DFT results

| compound | symmetry | case | method | remark | result | lab value |
|---|---|---|---|---|---|---|
| AgSbPCl | Amm2, No. 38 | - | PBE+D3(BJ) | - | V/N 21.3 A^3/atom | - |
| B2 MgAu | Pm-3m, No. 221 | pressure: 10 GPa | PW91 | - | DOS near EF (about ±0.2 eV) 0.271 states/eV per atom; avg. Fermi velocity vF 13.59 10⁵ m/s | - |
| rhombohedral LaGaO3 | R-3c | +1.5% biaxial strain in the (0001) plane | GGA-PBEsol | - | strain energy 5.663 meV/atom; mean in-plane stress (negative in compression) 5.345 GPa | - |
| Mg2AsI | R3m, No. 160 | biaxial ε∥ = -3%, (0001) plane | GGA-PBEsol | without LO-TO splitting | top zone-centre optical mode 357 cm^-1 | - |
| yttrium scandium aluminum nitride (Y2Sc2AlN5) | I4/mmm, No. 139 | - | GGA-PBE | - | formation enthalpy -1.56 eV atom⁻¹ | - |
| RbNaGeF6 | P3m1, No. 156 | - | WC | doubtful: it includes the strain energy of another functional's geometry | formation enthalpy -2.70 eV atom⁻¹ | - |
| bcc Li | - | initial space group I-43d | GGA-PBE | doubtful: it includes the strain energy of another functional's geometry | E − E_bcc 0.18 meV/atom | - |
| ordered Co2Si0.75Ge0.25 | Pm, No. 6 | uniaxial strain ε = -3% along [010] | WC | - | DOS spin polarization near EF -4.87 %; max. atomic spin moment ms 0.247 Bohr magnetons | - |
| MoSTe | - | isolated sheet, under an in-plane biaxial strain of +1.5% | GGA-PBE | - | calculated Eg (direct) 1.271 eV | - |
| ordered In0.2Ga0.8Sb | R3m, No. 160 | - | DFT-LDA | - | V/N 29.0 A^3/atom | - |
| copper mercury tin oxide (Cu2HgSnO4) | I-42m, No. 121 | - | MACE-MPA-0 (machine-learned potential) | doubtful: it relaxed to a cell whose proportions differ from the given one's by over 8% | lowest Γ-point phonon frequency excluding acoustic modes (imaginary reported as negative) -63.58 cm^-1 | - |
| hcp Y | P63/mmc | -1.2% biaxial strain in the (0001) plane | r²SCAN | - | calculated energy band gap 0.00 eV | unstrained Y (α, P63/mmc): band gap 0 eV (a metal, no gap) |
| InAl5P6 | Pmm2 | on the lattice of InAl5As6 | GGA-PBEsol | - | hole effective mass mh* harmonically averaged over directions 0.466 m₀; arithmetic mean of the Voigt and Reuss shear moduli 41.02 GPa; aggregate Young's modulus Y (VRH) 96.86 GPa; ν_VRH 0.180; speed of sound (longitudinal, polycrystalline) 6.423 km/s | - |
| hcp Ru | P63/mmc, No. 194 | - | r²SCAN | - | DOS near EF (about ±0.2 eV) 0.786 states/eV per atom; avg. Fermi velocity vF 6.683 10⁵ m/s; arithmetic mean of the Voigt and Reuss shear moduli 212.4 GPa; aggregate Young's modulus Y (VRH) 527.5 GPa; elastic stiffness coefficient c11 614.1 GPa; elastic stiffness coefficient c12 194.0 GPa | shear modulus 173 GPa (hcp, 298 K, annealed), Young's modulus 410 GPa (polycrystal, as cast), C11 576.3 GPa (hexagonal, single crystal, 293 K, ultrasonic), C12 188 GPa (hexagonal, single crystal, 298 K) |
| intermetallic ScHfCo2 | Pm-3m, No. 221 | - | LDA (VWN) | doubtful | net magnetic moment μ 0.00 μ_B/atom | - |
| LiCuZr4Sb6 | I-42m | - | r²SCAN | - | DOS near EF (about ±0.4 eV) 0.492 states/eV per atom | - |
| La2HfN2O2 | P-6m2, No. 187 | - | MACE-MPA-0 (machine-learned potential) | - | V/N 16.4 A^3/atom | - |
| LiCNS | P63mc, No. 186 | - | PET-MAD-S 1.6 (machine-learned potential) | without LO-TO splitting | top zone-centre optical mode 2136 cm^-1 | - |
| Cd2Zn2S3Se | P3m1, No. 156 | - | PET-OMat-S (machine-learned potential) | - | arithmetic mean of the Voigt and Reuss shear moduli 22.20 GPa; aggregate Young's modulus Y (VRH) 58.69 GPa; elastic stiffness coefficient c11 80.95 GPa; elastic stiffness coefficient c12 40.15 GPa; elastic stiffness coefficient c13 36.72 GPa; elastic stiffness coefficient c33 108.2 GPa | - |
| niobium oxide (NbO2) | I41/a, No. 88 | - | GGA-PBEsol | - | V/N 11.5 A^3/atom | - |
| rock salt TiN | - | - | r²SCAN | - | a-axis length 4.240 Å; theoretical density 5.393 g/cc; average nearest-neighbor distance 2.120 Å | a = 4.23 Å, density 5.4 g/cm³ (cubic (fcc)) |
| CsHgIBr2 | P4/mmm, No. 123 | - | r²SCAN+D3(BJ) | doubtful: it includes the strain energy of another functional's geometry | formation enthalpy -1.29 eV atom⁻¹ | - |
| TiSiO4 | F-43m | - | SCAN | - | V/N 20.6 A^3/atom | - |
| Al2PSb | P-4m2 | - | r²SCAN | - | V/N 24.7 A^3/atom | - |
| monoclinic Li2ZrO3 | - | biaxial ε∥ = +1%, (001) plane | mBJ | - | electron band mass 1.02 m₀ | - |
| MgHf2O5 | Cmcm | +2.25% uniaxial strain along [001] | GGA-PBEsol | - | electron band mass 0.46 m₀ | - |
| B2 MgAg | - | - | PBE+D3(BJ) | - | V/N 17.4 A^3/atom | volume 18.00 Å³/atom (diffraction) |
| HfSi2O6 | C222, No. 21 | - | DFT-LDA | doubtful: it includes the strain energy of another functional's geometry | formation enthalpy -3.15 eV atom⁻¹ | - |
| In2GaAs2Sb | P-3m1, No. 164 | - | MACE-MPA-0 (machine-learned potential) | - | elastic stiffness coefficient c44 33.32 GPa; ν_VRH 0.337; speed of sound (longitudinal, polycrystalline) 3.554 km/s; speed of sound (shear waves, polycrystal) 1.763 km/s; ΘD (elastic) 205.1 K | - |
| strontium hafnium manganese oxide (Sr2HfMnO6) | P4/mmm, No. 123 | -3% axial strain along [001] at fixed cross-section | GGA-PBEsol | not the ground state | max. atomic spin moment ms 2.740 Bohr magnetons | - |
| CaGaGeH | P3m1, No. 156 | +2% (0001) biaxial strain, out-of-plane dimension fixed | HSE06@PBE | - | calculated Eg (direct) 0.925 eV | - |
| intermetallic Zr3Al | Pm-3n, No. 223 | - | rVV10 | - | DOS near EF (about ±0.2 eV) 1.128 states/eV per atom | - |